When B4C (R-3m) is measured, the formation enthalpy is -17.1 kcal/mol (298 K). r2SCAN predicts that B4C in Cm has a formation energy of -0.13 eV per atom.
HSE06 predicts that the Ba-Au-Bi compound Ba₂AuBi in No. 225 has a theoretical least direct gap of 1.16 eV.
r2SCAN+rVV10 predicts that the bismuth tin sulfide Bi₂Sn₂S₅ in No. 164 has a volume of 25.3 Å³ per atom.
r2SCAN gives Cu₂SnSeS₂ in No. 36 a density of 5.12 g/cm³, an energy above competing phases of 31 meV/atom and a cohesive energy of 3.63 eV/atom.
r2SCAN predicts that the (102) surface plane of lanthanum molybdenum oxide La₂MoO₆ in No. 142 has a surface energy of 0.80 J/m².
r2SCAN+rVV10, without spin-orbit coupling, at 300 K gives luzonite Ga₀.₇₅Al₀.₂₅As in No. 215 a density-of-states mass of the electrons of 0.12 mₑ and a density-of-states mass of the holes of 1.44 mₑ.
band alignment in G0W0 (on r2SCAN's bands) gives GeSeS(100) in No. 24 an ionisation energy by G0W0 of 7.25 eV and an electron affinity by G0W0 of 4.09 eV.
In experiments on YCrO4 (I41/amd), the volume is 13.17 Å³/atom (diffraction). r2SCAN predicts that the yttrium chromium oxide YCrO₄ in No. 88 has a volume of 11.7 Å³ per atom.